Mo3Hf3C2N4 in P-3m1 | r2SCAN+rVV10+SOC (remark: doubtful: it includes the strain energy of another functional's geometry) | formation energy per atom: -0.6 eV atom⁻¹
Cs3ZnBr5 in I4/mcm | DFT-PBEsol | formation energy per atom: -1.7 eV atom⁻¹
PtSnS2Se2 in Pm | r2SCAN+D3(BJ) | formation energy per atom: -0.5 eV atom⁻¹
TeSMo2O12 in I4mm | DFT-PBEsol (remark: doubtful: it includes the strain energy of another functional's geometry) | formation energy per atom: -1.1 eV atom⁻¹
TiZrPb2O6 in R3m | MACE-MPA-0 (machine-learned potential) | formation energy per atom: -2.5 eV atom⁻¹
TaInSe2 in P-6m2 | DFT-PBE | formation energy per atom: -0.6 eV atom⁻¹
AgCa in Cmcm | DFT-r2SCAN | formation energy per atom: -0.3 eV atom⁻¹; vs experimental value: formation enthalpy = -56 kJ/mol (alpha-TlI type, solution calorimetry)
FeSi-type RuSi in P213 | TPSS | formation energy per atom: -0.7 eV atom⁻¹; vs experimental value: RuSi (phase not stated): formation enthalpy = -84.5 kJ/mol (298 K)
SrAl2ZrO6 in P4/mmm | PW91 | formation energy per atom: -3.2 eV atom⁻¹
CeOS in F-43m | DFT-PBE | formation energy per atom: -2.2 eV atom⁻¹
Cu2Ag in P-3m1 | vdW-DF-cx | formation energy per atom: 0.1 eV atom⁻¹
SnPb3Se3Te in Pm | rVV10 | formation energy per atom: -0.5 eV atom⁻¹